MACE-MPA-0 (machine-learned potential) gives the neutral aluminum self-interstitial in hcp aluminum (supercell size: 48 atoms, reference: pure elements) a ΔE$_{f}$ of 2.23 eV. DFT (PBEsol) predicts that TaBaS$_{3}$ (P6$_{3}$/mmc) has a formation energy of -1.57 eV/atom. PBE+D3 gives a neutral arsenic vacancy defect in Al$_{3}$N$_{2}$As (Imm2) (30-atom host supercell) an electronic density of states near the Fermi level (within about 0.4 eV) of 0.108 states/eV per atom. DFT (r2SCAN) gives a neutral nitrogen vacancy defect in AlTi$_{3}$N$_{4}$ (P$\bar{4}$3m) (supercell size: 32 atoms, reference: pure elements) a ΔE$_{f}$ of 3.99 eV. DFT (LDA) predicts that MoWSe$_{4}$ (P$\bar{3}$m1) has a calculated largest gap near E$_{F}$ of 0.861 eV and a calculated energy of the lowest unoccupied state relative to the highest occupied state of 0.861 eV. When Mo0.5W0.5Se2 (monolayer, P63/mmc) is measured, the optical gap is 1.57 eV (monolayer, 300 K, photoluminescence). DFT (PBEsol) gives alpha-Sn (Fd-3m) an average volume per atom of 34.9 A^3/atom. In the lab, it shows a volume of 34.19 Å³/atom (diffraction). HSE06@PBE predicts that a 2D sheet of monoclinic indium monoselenide (C2/m) (2-layer-thick film) has a CBM depth below vacuum of 3.73 eV. In experiments on InSe (layered, R3m), the electron affinity is 4.45 eV (few layers). DFT (PBE) predicts that a neutral manganese vacancy defect in L12 Pt$_{3}$Mn (Pm$\bar{3}$m) (32-atom host supercell) has an electronic density of states near the Fermi level (within about 0.4 eV) of 0.886 states/eV per atom, a spin polarisation in the vicinity of the Fermi level of 20.73 %, a net spin magnetic moment per cell of 29.68 Bohr magnetons and a largest single-site spin moment (m$_{max}$) of 3.850 Bohr magnetons. DFT (PBEsol) predicts that a film, in (001) orientation, of Ni$_{2}$V (thickness: approx. 8 Å) has a cell parameter a of 2.497 Å, a unit cell dimension b of 3.518 Å, an average nearest-neighbor distance ⟨d$_{NN}$⟩ of 2.458 Å and a z$_{max}$ − z$_{min}$ of the atomic positions of 6.155 Å. DFT (PBE) gives the (010) surface of TiVSi4 (Amm2) (5.2 Å film) an average nearest-neighbor distance ⟨d$_{NN}$⟩ of 2.476 Å, a film thickness measured between the outermost atomic centers of 3.843 Å and a shortest interatomic distance of 2.407 Å. DFT (PBE) predicts that a film, in (010) orientation, of SnBaS$_{2}$ (thickness: approx. 12 Å) has a CBM depth below vacuum of 1.92 eV. DFT (r2SCAN) gives a (100)-oriented surface of GeSiO$_{4}$ (Cmmm) (film thickness 12.3 Å) a surface energy σ of 1.33 J m⁻². PET-OMat-S+D3(BJ) (machine-learned potential) predicts that a neutral In vacancy (site 5 of 5) in In5P2As2Sb (Cm) (30-atom cell, from the pure elements) has a ΔE$_{f}$ of 1.30 eV. DFT (PBE) gives ScGaN2 (P4/mmm) an average volume per atom of 10.8 A^3/atom. hybrid DFT (HSE06) predicts that a 2D sheet of titanium disulfide (TiS$_{2}$) (P6$_{3}$/mmc) (2-layer-thick film) has a calculated bandgap energy of 1.32 eV. As measured, TiS2 (P-3m1) has a band gap of 1.0 eV (film, 1 layer, ARPES). DFT (PBE) predicts that TiNbN2 (I41/amd) has a cell parameter a of 4.341 Å, a c of 8.678 Å, a theoretical density of 6.856 g/cm^3, an average nearest-neighbor distance ⟨d$_{NN}$⟩ of 2.138 Å and a shortest interatomic distance of 2.127 Å. HSE06@PBE predicts that a neutral tellurium antisite on the selenium site (6-fold site) in a sheet of Sb$_{4}$SSe$_{2}$Te$_{3}$ (20-atom host supercell) (remark: doubtful) has a CBM depth below vacuum of 3.85 eV. DFT (PBE) predicts that the (0001) surface of V2Mn (P-3m1) (7.8 Å film) (remark: doubtful) has an electronic density of states near the Fermi level (within about 0.2 eV) of 1.065 states/eV per atom. PBE+D3(BJ) predicts that Bi$_{2}$IBr (C2/m) has a calculated bandgap energy of 0.46 eV. Measurements on BiBr0.5I0.5 (alloy, C2/m) find a band gap of 0.1 eV (77 K, laser ARPES on cleaved). DFT (PBE) gives Hg$_{3}$SeTe$_{2}$ (P3m1) a calculated bandgap energy of 0.00 eV. PET-MAD-S 1.6 (machine-learned potential) gives Ca$_{6}$N$_{2}$AsP (Pmn2$_{1}$) an isotropic aggregate V$_{S}$ of 3.786 km s⁻¹ and a θ$_{D}$^el of 451.9 K. DFT (PBE) predicts that a neutral P vacancy (next to 3 Mo) in WMoP2Cl2 (P3m1) (24-atom cell, from the pure elements) (remark: doubtful: it includes the strain energy of another functional's geometry) has a ΔE$_{f}$ of 2.17 eV. DFT (PBE) predicts that a (11$\bar{2}$0)-oriented surface of ZnMgSe$_{2}$ (P3m1) (film thickness 10.4 Å) has an IP of 5.96 eV. SevenNet-l3i5 (machine-learned potential) gives Ga$_{3}$NPAs (P3m1) a lowest zone-center optical phonon frequency (negative if imaginary) of 57.96 cm⁻¹. PET-OMat-S (machine-learned potential) gives a neutral aluminum antisite on the silver site in AlAg (P$\bar{6}$m2) (Al-rich case, periodic cell with 36 atoms) a ΔE$_{f}$ of 0.42 eV. MACE-MPA-0 (machine-learned potential) predicts that a (110)-oriented surface of SnPbS$_{2}$ (Pmc2$_{1}$) (film thickness 8.9 Å) has a surface energy σ of 0.23 J m⁻². r²SCAN+D3(BJ) gives a (001)-oriented surface of Bi$_{2}$Ca (Cmcm) (film thickness 4.5 Å) a workfunction of 3.76 eV. MACE-MPA-0 (machine-learned potential) predicts that IrMo$_{3}$O$_{8}$ (P2/m) has a θ$_{D}$^el of 455.1 K. DFT (PBEsol) predicts that a tin atom occupying a gallium lattice site (next to 1 P and 3 Sb) in Ga$_{3}$PAsSb (P3m1) (Sn doping level: 16.7%) has a cell parameter a of 4.077 Å, a c of 10.32 Å, a ⟨d⟩ from the doped site to its 4 NNs of 2.747 Å and a relative variation of the volume per atom of 4.598 %. DFT (PBEsol) gives RuOs$_{3}$P$_{8}$ (C2/m) (remark: doubtful) an orientationally averaged electronic relative permittivity ε$_{r}$,∞ of 18.30 and a directionally averaged long-wavelength refractive index of 4.278. RPBE gives Hf7ZrCN7 (P1) an electronic density of states near the Fermi level (within about 0.4 eV) of 0.232 states/eV per atom. PET-OMat-S (machine-learned potential) gives a (110)-oriented surface of gold (Au) (film thickness 4.3 Å) a surface energy σ of 0.92 J m⁻². In the lab, Au (Fm-3m) shows a mean surface energy of 1.35 J/m².